At the r2SCAN level, TiIr2Al8 (Immm) shows an iridium electric field gradient (Vzz) of -19.0 ×10²¹ V/m² and a quadrupole asymmetry parameter for iridium of 0.26.
At the r2SCAN with HSE06 band edges level, oxygen replacing nitrogen (O_N) in Ga1 La2 N3 (#15) (Wyckoff position 8f (0.17, 0.32, 0.37), chemical potentials set by the host's decomposition products) shows a formation energy for EF in the middle of the band gap of 0.24 eV.
At the revTPSS level, hexagonal Na3Sb shows an E_f of -0.5 eV/atom. In experiments on it, the formation enthalpy is -212.5 kJ/mol (solution calorimetry in 1 M HCl).
At the r2SCAN level, Au1 Cu2 S4 Si1 (#121) shows a magnitude of CQ(Au) of 135 MHz and a maximum gold nuclear quadrupole resonance (NQR) frequency of 67.6 MHz.
According to r2SCAN+rVV10, ZnIrCl6 (C2) has a magnitude of CQ(Ir) of 82.4 MHz and a maximum iridium nuclear quadrupole resonance (NQR) frequency of 41.2 MHz.
According to HSE06, interstitial Ti in alpha-TiNBr (Pmmn) has a (+4/+3) level relative to the valence band maximum of 0.79 eV and a (+4/+3) level's depth below the conduction band minimum of 0.81 eV.
According to r2SCAN+rVV10, a P-43m Cu3VS4(100)/I4_1/amd titanium dioxide (112) junction has a work of separation per unit area of 0.40 J m⁻².
At the r2SCAN level, Ba3PdAu (C2/m) shows a gold electric field gradient (Vzz) of -6.21 ×10²¹ V/m² and a quadrupole asymmetry parameter for gold of 0.21.
At the r2SCAN level, Cr4 Fe5 (#139) shows a spin polarization ratio at the Fermi level of 30 %.
At the r2SCAN level, the 197Au Mössbauer spectrum of Au2 Zn8 Zr1 (#71) shows a nuclear quadrupole splitting of Au of -1.32 mm/s, a gold electric field gradient (Vzz) of -12.3 ×10²¹ V/m² and a quadrupole asymmetry parameter for gold of 0.26.
According to HSE06 with spin–orbit coupling, holes in Al(OH)2Cl·2H2O (#15) (remark: The holes are so heavy that they may hop rather than move in bands, which the calculation assumes) has a (PF/τ)_max (300 K) of 8.2 ×10¹⁰ W/(m K² s), a (PF/τ)_max (600 K) of 7.3 ×10¹⁰ W/(m K² s) and a (PF/τ)_max (900 K) of 6.6 ×10¹⁰ W/(m K² s).
At the r2SCAN level, the 197Au Mössbauer spectrum of Ag14AuTe (Amm2) shows a nuclear quadrupole splitting of Au of -0.87 mm/s, a gold electric field gradient (Vzz) of -7.87 ×10²¹ V/m² and a quadrupole asymmetry parameter for gold of 0.51.
At the r2SCAN with spin–orbit coupling level, Fe5Al2 (R-3m) shows a magnetocrystalline anisotropy energy per unit volume of 1.30 MJ/m³, an anisotropy energy E_ani of 0.14 meV per magnetic atom, a μ₀H_a of 2.0 T, a κ (magnetic hardness) of 0.77 and a theoretical limit of the magnetic energy product (BH)_max of 547 kJ/m³.
According to r2SCAN with HSE06's shift, amorphous Sb36Ge24Te40 (remark: a learned potential made the glass; this method failed a lab check: Tauc gap, between like materials) has a theoretical Tauc band gap of 0.380 eV.
At the HSE06 with spin–orbit coupling level, holes in Ca12Al14O33 (I-4) (remark: The holes are so heavy that they may hop rather than move in bands, which the calculation assumes) shows a Seebeck coefficient S at T = 900 K and doping concentration 1e+21 cm⁻³ of 113 uV/K.
At the r2SCAN with spin–orbit coupling level, Br6 Cs1 K1 Mo1 (#149) shows a magnetocrystalline anisotropy energy per unit volume of -2.48 MJ/m³ and an anisotropy energy E_ani of -5.6 meV per magnetic atom.
At the r2SCAN with spin–orbit coupling level, C1 Mg1 Mn1 Sc2 (#123) shows a μ_orb of Mn (spins ∥ c) of 0.018 μ_B and a m_orb(Mn) for M ∥ a of 0.004 μ_B.
At the GW (G₀W₀@r2SCAN) level, Cu1 K1 S1 (#62) shows a theoretical E_gap of 3.5 eV.
According to r2SCAN with spin–orbit coupling, Mn1 Rh2 Zr3 (#123) has a μ_orb of Mn (spins ∥ c) of 0.001 μ_B and a m_orb(Mn) for M ∥ a of 0.005 μ_B.
At the r2SCAN with spin–orbit coupling level, BaSrFe4O8 (P-31m) shows a magnetocrystalline anisotropy energy per unit volume of 0.080 MJ/m³ and an anisotropy energy E_ani of 0.026 meV per magnetic atom.
At the HSE06 with spin–orbit coupling level, holes in Ge3As2Se6 (R-3m) shows a Seebeck coefficient S at room temperature and doping concentration 1e+21 cm⁻³ of 53 uV/K.
According to r2SCAN, BaMg2PtZn (I4mm) has a platinum electric field gradient (Vzz) of -18.3 ×10²¹ V/m² and a quadrupole asymmetry parameter for platinum of 0.00.
At the r2SCAN level, Au2 Er5 Sb1 (#140) shows a gold electric field gradient (Vzz) of -17.5 ×10²¹ V/m², a quadrupole asymmetry parameter for gold of 0.65, a magnitude of CQ(Au) of 232 MHz and a maximum gold nuclear quadrupole resonance (NQR) frequency of 124 MHz.
At the r2SCAN level, a scandium monosilicide/InGaAs2(001) stack shows an energy per unit interface area of -0.65 J m⁻².
According to r2SCAN with spin–orbit coupling, Fe1 O4 V1 (#82) has a μ_orb of Fe (spins ∥ c) of 0.013 μ_B and a m_orb(Fe) for M ∥ a of 0.014 μ_B.
According to HSE06 with spin–orbit coupling, Al1 Ba3 P3 (#64) has an intrinsic σ/τ at 600 K of 1.8e-05 ×10¹⁸ per Ω m s.
At the r2SCAN with spin–orbit coupling level, MgFeRh2 (P4/mmm) shows a μ_orb of Fe (spins ∥ c) of 0.061 μ_B, a μ_orb of Rh (spins ∥ c) of 0.037 μ_B, a m_orb(Fe) for M ∥ a of 0.059 μ_B and a m_orb(Rh) for M ∥ a of 0.042 μ_B.
At the r2SCAN with spin–orbit coupling level, Mn1 Ni12 Zn3 (#123) shows a magnetocrystalline anisotropy energy per unit volume of -0.33 MJ/m³ and an anisotropy energy E_ani of -0.045 meV per magnetic atom.
According to r2SCAN+U, As1 Cu1 Ir1 O6 (#15) has a magnitude of CQ(Ir) of 174 MHz and a maximum iridium nuclear quadrupole resonance (NQR) frequency of 87.8 MHz.
According to r2SCAN+rVV10, Bi(0001) on MoN(0001) (δ-MoN structure) has an adhesion work (no more than twice the surface energy of the metal) of 0.49 J m⁻².
At the r2SCAN with spin–orbit coupling level, Co1 Ti3 (#63) shows a magnetocrystalline anisotropy energy per unit volume of 0.072 MJ/m³ and an anisotropy energy E_ani of 0.028 meV per magnetic atom.
According to r2SCAN with HSE06 band edges, the titanium self-interstitial (Ti_i) in baddeleyite-type TiO2 (#14) (growth conditions giving the lowest defect formation energy) (remark: further charges may be stable) has a defect formation energy of the +2 charge state for EF at the valence band edge of -2.44 eV and a defect formation energy of the +1 charge state for EF at the valence band edge of 0.54 eV.